DFT results

Compound; Space group; Theory; Average volume per atom [Å^3/atom]; observed
Hf₄Nb₄InSn; Cmmm; DFT-r2SCAN; 20.2; -
hexagonal dinickel silicide; -; AM05; 10.6; volume 10.22 Å³/atom (diffraction)